Simulation summary

crystal & symmetry & case & method & remark & result & experiment \\
\hline
MnFe7 & Fm-3m & - & SevenNet-l3i5 (machine-learned potential) & - & G$_{VRH}$ 62.18 GPa; Hill-averaged Young's modulus 157.7 GPa; elastic stiffness coefficient c$_{11}$ 128.7 GPa; elastic stiffness coefficient c$_{12}$ 105.7 GPa; elastic stiffness coefficient c$_{44}$ 156.6 GPa; ν (Hill average) 0.268 & - \\
C$_2$SeSnZr$_4$ & P$\bar{6}$m2 & - & HSE & - & theoretical band-gap energy 0.0 eV & - \\
Ga$_2$In$_3$Sb$_5$ & I$\bar{4}$m2 & - & WC & - & theoretical band-gap energy 0.0 eV & - \\
MgNa$_2$Se$_4$Si & I$\bar{4}$2m & - & GGA-PBEsol & - & lowest ω$_{opt}$(Γ) (< 0 if imaginary) 50.16 cm-1 & - \\
GeMnMoV & F$\bar{4}$3m & - & GGA-PBEsol & not the ground state & cell volume per atom 13 Å^3/atom & - \\
cubic RbCdF3 & Pm-3m & - & GW (G0W0@r²SCAN) & - & optical absorption threshold at 10 per micron 8.345 eV; reflectivity at 589 nm 3.168 %; index of refraction n for 589 nm light 1.433; extinction coefficient at 589 nm 0.000; index of refraction n for 193 nm light 1.522; extinction coefficient at 193 nm 0.000 & - \\
Cl$_6$MgZn$_2$ & C2/m & - & r²SCAN & doubtful: it includes the strain energy of another functional's geometry & enthalpy of formation -1.6 eV atom⁻¹ & - \\
Ag$_2$Ga$_2$Y & I4/mmm & at 5 gigapascals & r²SCAN & - & density of states within about 0.2 eV of the Fermi energy 0.467 states/eV per atom & - \\
Ga2Se2Te & I41md & -1.5% biaxial strain in the (001) plane & r²SCAN & - & cell volume per atom 28 Å^3/atom & unstrained Ga2Se2Te (I41md): volume 28.26 Å³/atom (diffraction) \\
C$_4$HfSiTa$_2$ & P3m1 & constrained to the Ta$_2$TiSiC$_4$ lattice & r²SCAN & - & average nearest-neighbor distance ⟨d$_{NN}$⟩ 1.987 Å; average of the 4 shortest interatomic distances from the Hf site 2.106 Å & - \\
Ag$_9$Pt & Pmmm & - & PET-MAD-S 1.6 (machine-learned potential) & - & G$_{VRH}$ 31.04 GPa; Hill-averaged Young's modulus 83.77 GPa; ν (Hill average) 0.349; isotropic aggregate V$_P$ 3.447 km/s; transverse elastic wave velocity in the polycrystal 1.659 km/s; θ$_D$ from elastic constants 215.3 K & - \\
Mg2RhCuO6 & R3 & +3% uniaxial strain along [11-20] & r²SCAN & - & c-axis lattice parameter 13.32 Å; density 5.153 g/cc; average nearest-neighbor distance ⟨d$_{NN}$⟩ 1.952 Å; shortest Rh–neighbor distance in the first coordination shell 1.923 Å; distance from rhodium to the furthest atom in its first coordination sphere 2.021 Å; mean lateral strain ε$_{lat}$ -0.955 % & - \\
Ru2Pt2PdMn2Ni & C2/m & - & PET-OMat-S (machine-learned potential) & - & lowest ω$_{opt}$(Γ) (< 0 if imaginary) 56.34 cm-1 & - \\
AlCeGa$_3$Ni & Cmcm & - & MACE-MPA-0 (machine-learned potential) & - & cell volume per atom 18 Å^3/atom & - \\
As$_2$BrClSr$_4$ & P1 & - & MACE-MPA-0 (machine-learned potential) & - & G$_{VRH}$ 15.98 GPa; Hill-averaged Young's modulus 40.37 GPa; maximum zone-centre vibrational frequency of the computational cell 181.2 cm-1; total-energy difference E − E(ordered P2/m) -0.175 meV/atom; ν (Hill average) 0.263; isotropic aggregate V$_P$ 3.586 km/s & - \\
MgO$_4$TiZn & Cm & - & MACE-MPA-0+D3(BJ) (machine-learned potential) & - & cell volume per atom 12 Å^3/atom & - \\
Bi$_2$O$_2$Te & I4/mmm & +1.6% (100) biaxial strain & GGA-PBEsol & - & cell volume per atom 20 Å^3/atom & - \\
CuLa$_3$S$_7$Zr & P6$_3$ & - & GGA-PBEsol & - & cell volume per atom 23 Å^3/atom & - \\
Al$_4$IrLu$_2$Ni & Amm2 & -1.5% (010) biaxial strain & r²SCAN & - & cell volume per atom 17 Å^3/atom & - \\
Au$_{10}$Co$_2$InSn$_3$ & Cm & FM spin arrangement & HSE & doubtful: it relaxed to a cell whose proportions differ from the given one's by over 8% & density of states within about 0.4 eV of the Fermi energy 0.244 states/eV per atom; spin polarization around the Fermi energy -2.40 %; highest spin moment of any atom 2.006 μB & - \\
Ag$_2$Rb$_2$Se$_4$Zr & C222 & at 1 gigapascals & LAK & - & optical absorption threshold at 10 per micron 3.031 eV; reflectivity at 589 nm 18.70 %; index of refraction n for 589 nm light 2.524; extinction coefficient at 589 nm 0.000; index of refraction n for 193 nm light 1.862; extinction coefficient at 193 nm 1.044 & - \\
GeNbO$_4$ & I$\bar{4}$ & - & optB86b-vdW & doubtful: it includes the strain energy of another functional's geometry & enthalpy of formation -2.0 eV atom⁻¹ & - \\
GeIn$_4$Sb$_2$Te & I$\bar{4}$2m & - & GGA-PBEsol & - & G$_{VRH}$ 19.79 GPa; Hill-averaged Young's modulus 51.33 GPa; elastic stiffness coefficient c$_{11}$ 59.19 GPa; elastic stiffness coefficient c$_{12}$ 33.80 GPa; elastic stiffness coefficient c$_{13}$ 33.18 GPa; elastic stiffness coefficient c$_{33}$ 60.45 GPa & - \\
HfPtCuIn & P4/nmm & - & GGA-PBEsol & - & density of states within about 0.4 eV of the Fermi energy 0.321 states/eV per atom; total-energy difference E − E(ordered F$\bar{4}$3m) 60.89 meV/atom & - \\
Cs$_2$HgRb$_2$Sb$_2$ & R$\bar{3}$m & - & DFT-LDA & - & enthalpy of formation -0.5 eV atom⁻¹ & - \\
MoZrW2C4 & P2/m & - & GGA-PBEsol & - & cell volume per atom 11 Å^3/atom & - \\
BrFRb & I4/mmm & constrained to the RbClF lattice & M06-2X & - & theoretical band-gap energy 6.6 eV & - \\
CsScTe$_2$ & P6$_3$/mmc & - & SevenNet-0 (machine-learned potential) & - & cell volume per atom 37 Å^3/atom & - \\
In$_3$N$_2$Sb & P31m & - & r²SCAN & - & enthalpy of formation 0.2 eV atom⁻¹ & - \\
BMn & Cmcm & (001) biaxial strain, ε$_∥$ = +3%, ε$_⊥$ = 0 & HISS & - & density of states within about 0.2 eV of the Fermi energy 0.237 states/eV per atom; spin polarization around the Fermi energy -23.03 %; highest spin moment of any atom 3.090 μB & - \\
Ba$_3$CaSe$_2$Te$_2$ & Imm2 & - & r²SCAN & - & harmonic mean of the directional hole effective masses 0.482 m₀; total-energy difference E − E(ordered Cmmm) -26.06 meV/atom & - \\
C$_8$H$_7$SbSe$_2$ & P2$_1$ & - & r²SCAN+rVV10 & - & CBM effective mass 0.61 m₀ & - \\